PBEsol run on Y₂InSc₂N₅ (I4mm) (remark: doubtful: the gap is so narrow that the bands may be inverted) finished: harmonic average of the effective mass of holes over crystal directions = 0.380 m₀
HSE06 run on NbFe2In (Fm-3m), +2% biaxial strain in the (110) plane finished: computed Eg^dir = 1.466 eV, strain energy = 14.55 meV atom⁻¹, ⟨σ∥⟩ (tension positive) = 7.993 GPa
r2SCAN+SOC run on Zn₂Pd₂Ca (I4/mmm) finished: heat of formation = -0.56 eV/atom
PBEsol on HSE06 bands+SOC run on GaAlB2N4 (Pm), -1.5% biaxial strain in the (010) plane finished: directionally averaged electron mobility at 300 K = 173.5 cm²/Vs, mean μe in the strained plane at 300 K = 121.7 cm²/Vs, electron mobility perpendicular to the strained plane at 300 K = 277.1 cm²/Vs, Tr(μh)/3 at T = 300 K = 95.97 cm²/Vs, μp (∥ strained plane, avg., 300 K) = 40.61 cm²/Vs, 300 K hole mobility in the direction normal to the strained plane = 206.7 cm²/Vs
LDA run on SnCd₃Se₂Te₂ (Fmm2) finished: bulk modulus K = 54 GPa
vdW-DF2 run on Zr₃NbC₄ (Pmmm) finished: volume = 13.2 Å^3/atom
PET-OMat-S (machine-learned potential) run on CuScCaTe₃ (P2₁/m) (remark: without LO-TO splitting) finished: highest optical phonon frequency at Γ = 229 cm-1
PBEsol run on Sn₂GaCuBa (I4mm), lattice fixed to that of BaPtGaSn₂ finished: average DOS within approximately ±0.2 eV of the Fermi level = 0.341 states/eV per atom, free-carrier plasma energy averaged over all directions = 5.159 eV, ħω_p,ab = 5.756 eV, intraband plasma energy for polarisation parallel to the c axis = 3.683 eV, product of resistivity and electron mean free path, averaged over directions = 16.63 10⁻¹⁶ Ω m², in-plane ρ0 × λ (⊥ c) = 13.85 10⁻¹⁶ Ω m²
WC run on Mn2Ni3Ag (P4/mmm) finished: total magnetic moment per atom = 1.42 Bohr magnetons per atom
LDA run on Ta4Se3S5 (Cm) (remark: doubtful: it includes the strain energy of another functional's geometry) finished: heat of formation = -1.02 eV/atom
r2SCAN run on ZnCsAs (C2/m) finished: εs = 10.8
PBEsol run on Pt₅Ce (P6/mmm) (remark: doubtful) finished: average DOS within approximately ±0.2 eV of the Fermi level = 1.621 states/eV per atom
rVV10 run on 4H-gallium selenide, +2% uniaxial deformation along [1-100] finished: volume = 26.0 Å^3/atom; vs observed: unstrained GaSe (P63mc): volume 24.41 Å³/atom (diffraction)
LDA run on PbHfSe₃Te (P3m1) finished: computed energy band gap = 0.00 eV
PBEsol run on Nb₂WTaP₄ (Fmm2), lattice fixed to that of TaWMo₂P₄ finished: resistivity ρ at 300 K = 15.3 uOhm cm
SCAN+rVV10 run on SnO₂ (tin dioxide) (Pnma) finished: computed energy band gap = 1.68 eV; vs observed: SnO2 (P42/mnm): band gap 3.6 eV (bulk)
SCAN+rVV10 run on BiMgNaO₄ (I-4), P = 20 GPa finished: volume = 11.1 Å^3/atom
HSE06 run on CaSrO₂ (P4/mmm) finished: computed energy band gap = 4.94 eV
BLYP run on Ca2S3O3 (C2) (remark: doubtful: it includes the strain energy of another functional's geometry) finished: enthalpy of mixing ΔH_mix from the Aea2 end members CaO₃ and CaS₃ = -217.0 meV atom⁻¹
PET-MAD-S 1.6 (machine-learned potential) run on Zn4Si3GeN8 (P1) finished: GH = 116.9 GPa, Hill-averaged Young's modulus = 292.6 GPa, largest normal-mode wavenumber at the simulation cell's Brillouin-zone center = 901.5 cm-1, enthalpy of mixing ΔH_mix from the Pna21 end members ZnSiN₂ and ZnGeN₂ = 4.646 meV atom⁻¹, νH = 0.251, polycrystalline longitudinal sound velocity = 8.207 km/s
HSE06 run on YK₂O₆I (Fm-3m), +3% (001) biaxial strain finished: volume = 14.5 Å^3/atom
optB88-vdW run on η-Sn₄Au (Ccce), +0.8% uniaxial deformation along [100] finished: computed energy band gap = 0.00 eV
SevenNet-l3i5 (machine-learned potential) run on ZnAu₂Sc₂In₃ (P-4m2) finished: minimum optical phonon frequency ω_min at the Γ point (imaginary modes negative) = 19.05 cm-1
QSGW run on CaAsH (P2₁/m) finished: computed energy band gap = 1.74 eV
r2SCAN run on AlMoO₄ (Cmmm) finished: volume = 9.8 Å^3/atom
r2SCANh run on AlGa₃As₃Sb (R3m), +3.6% shear deformation between [0001] and [1-100] finished: computed Eg^dir = 0.768 eV
CHGNet 0.3.0 (machine-learned potential) run on Cd₂SSe (I4₁/amd) finished: volume = 22.4 Å^3/atom
r2SCAN run on Cu₂CaSiO₄ (I-42m) (remark: without LO-TO splitting) finished: highest optical phonon frequency at Γ = 881 cm-1
r2SCAN run on Ga₂HgS₂Se₂ (C2), +3% shear deformation between [100] and [010] finished: average nearest-neighbor distance ⟨dNN⟩ = 2.367 Å, distance from selenium to the closest atom in its first coordination shell = 2.403 Å, distance from selenium to the furthest atom in its first coordination sphere = 2.663 Å
r2SCAN run on SnAlNaSe₄ (I-4) finished: mean high-frequency relative permittivity = 5.096, long-wavelength index of refraction (isotropic average) = 2.257, linear birefringence (e-ray index minus o-ray index) = 0.017
PET-OMat-S (machine-learned potential) run on ZnSrSO₅ (C2/c) finished: minimum optical phonon frequency ω_min at the Γ point (imaginary modes negative) = -320.4 cm-1
r2SCAN run on ilmenite lithium niobate (remark: without LO-TO splitting) finished: highest optical phonon frequency at Γ = 789 cm-1; vs observed: highest zone-centre phonon 738 cm⁻¹ (powder, Raman scattering)